Computed values

CsMgSbTe3 in Cmc2_1 was studied in HSE, where its calculated band-gap energy equals 1.0 eV.

Pa(SO4)2I in P-3m1 was studied in r²SCAN, where its calculated band-gap energy equals 1.0 eV.

Within r²SCAN, τ-Ta2Co21B6 is found to have a calculated band-gap energy of 0.0 eV.

PaTaO5 in C2/c was studied in HSE, where its calculated band-gap energy equals 4.4 eV.

Within r2SCAN+rVV10, ScIn2Br5 in C2/c is found to have a calculated band-gap energy of 2.1 eV.

PbPuTiO6 in P-31c was studied in HSE, where its calculated band-gap energy equals 2.0 eV.

HfZrAs2Se2 in Imm2 was studied in HSE, where its calculated band-gap energy equals 0.0 eV.

Within r²SCAN, La8IrGe2 in C2/m is found to have a calculated band-gap energy of 0.0 eV.

Within HSE, Ba4Pd3O9 in P1 is found to have a calculated band-gap energy of 3.0 eV.

Within HSE, B6H10 in Cmc21 is found to have a calculated band-gap energy of 4.8 eV.

Within HSE, YCu3(OH)6Cl3 in P-3m1 is found to have a calculated band-gap energy of 4.0 eV.

RhPd14Pt in Amm2 was studied in r²SCAN, where its calculated band-gap energy equals 0.0 eV.

Li4PbPdO6 in C2 was studied in HSE, where its calculated band-gap energy equals 3.5 eV.

silver(II) trifluoromethanesulfonate in P-1 was studied in HSE, where its calculated band-gap energy equals 2.2 eV.

Within r2SCAN+rVV10, Cs2PbZnBr6 in Fm-3m is found to have a calculated band-gap energy of 2.1 eV.

Within r2SCAN+U, PaUO4 in P4/mmm is found to have a calculated band-gap energy of 0.0 eV.

Experimentally, PbWO4 (P21/c) has an optical gap of 3.75 eV (6 K, exciton band from reflectance with Kramers-Kronig analysis). raspite (PbWO4) in P21/c was studied in HSE, where its calculated band-gap energy equals 3.9 eV.

La4As2N2Se in C2/m was studied in r2SCAN+rVV10, where its calculated band-gap energy equals 0.0 eV.

Within HSE, PaHTeS in R3m is found to have a calculated band-gap energy of 1.6 eV.

Within HSE, Li2MnP2O7 in P2_1/c is found to have a calculated band-gap energy of 5.8 eV.

Mn2VO4 in P1 was studied in HSE, where its calculated band-gap energy equals 1.2 eV.

Within r²SCAN, Nb2AuAl in P4/mmm is found to have a calculated band-gap energy of 0.0 eV.

Within HSE, Rb2Po5 in C2/m is found to have a calculated band-gap energy of 0.0 eV.

Within r²SCAN, Zr6GaSn in Pm-3 is found to have a calculated band-gap energy of 0.0 eV.

KTl2TcBr8 in P2/m was studied in HSE, where its calculated band-gap energy equals 0.0 eV.

Within HSE, C7H5CuN5O3 in P-1 is found to have a calculated band-gap energy of 4.0 eV.

Within r²SCAN, Sc3Mg3In2 in Amm2 is found to have a calculated band-gap energy of 0.0 eV.

Fe5Co4Ge in C2/m was studied in r²SCAN, where its calculated band-gap energy equals 0.0 eV.

Within HSE, Ba3GeCl2 in C2/c is found to have a calculated band-gap energy of 0.2 eV.

Ca2LaPt in Pnma was studied in r²SCAN, where its calculated band-gap energy equals 0.0 eV.

K3MgIn3Br8 in R-3m was studied in r2SCAN+rVV10, where its calculated band-gap energy equals 3.1 eV.

Within HSE, K3Mg2NpS6 in C2/m is found to have a calculated band-gap energy of 1.9 eV.